Computed values

compound, symmetry, system, functional, calculated Eg^dir [eV], expt.
ordered In0.5Al0.5N, "R-3m, no. 166", P = 7.5 GPa, PBEsol, 2.480, "In0.5Al0.5N (alloy, wurtzite, P63mc): optical gap 2.56 eV (film, sputtered on sapphire, degenerate n-type 10^20-10^21 cm-3, Burstein-Moss shifted)"
KAg2PSe4, "I-42m, no. 121", at the lattice parameters of KAg2PS4, HSEsol, 1.667, -
Sr2PtSe, R-3m, on the lattice of Ba2PtSe, LDA, 1.161, -
ordered Ga0.4Al0.6N, "R3m, no. 160", (0001) plane strained biaxially by -1.2%, evGW0@r²SCAN, 4.720, "Ga0.4Al0.6N (alloy, P63mc): band gap 5.0 eV (film, 10 K, band-edge photoluminescence peak)"
YTeH, P-6m2, -, r²SCAN, 1.920, -
rock-salt MgSe, "Fm-3m, no. 225", -, PBEsol+D3, 2.624, "MgSe (zinc blende, F-43m): band gap 4.05 eV (300 K)"
GeTiO3, "R-3, no. 148", -, HISS, 3.058, -
KAu2PSe4, "I222, no. 23", P = 1.5 GPa, GW (G0W0@r²SCAN), 1.830, -
KNO2, Cm, -, DD-RSH-CAM, 8.642, -
Ag2InAlS2Se2, C2, -, revTPSS, 1.035, -
Na2PdF6, "P-3m1, no. 164", -, DD-r²SCANH, 6.953, -
AgTlGeF6, "P312, no. 149", -, HSE06, 5.177, -
ordered Sn0.125Si0.875, "Cmm2, no. 35", -, revM06, 1.886, -
Ga2Al2PAs3, R3m, -, B1WC, 2.149, -
HfSi3C4, "P-4m2, no. 115", at the lattice parameters of TiSi3C4, mBEEF, 1.304, -
Sc4C3, "I-43d, no. 220", -, HSE06, 1.018, -
CSe2, "C222_1, no. 20", -, r²SCAN-L, 0.988, -
RbAg2AuS2, "C2/m, no. 12", (010) plane strained biaxially by +0.8%, PBEsol, 1.903, -
MgGe2S2Se, "Immm, no. 71", -, r²SCAN0, 1.931, -
YScInN3, "P3m1, no. 156", (0001) plane strained biaxially by -3%, DD-RSH-CAM, 2.953, -
α-quartz SiO2, -, P = 1.5 GPa, HSE06, 8.129, "SiO2 (P42/mnm) at ambient pressure: optical gap 8.75 eV (single crystal, 290 K, optical absorption threshold)"
TaIrGe, F-43m, +2.4% biaxial strain in the (110) plane, HSE06, 2.092, -
B3As2Sb, "I-4m2, no. 119", (001) plane strained biaxially by +1%, DD-RSH-CAM, 1.441, -
AlSiS, R-3m, "+1.5% biaxial strain in the (0001) plane, other dimensions held", HSE06+D3(BJ), 2.207, -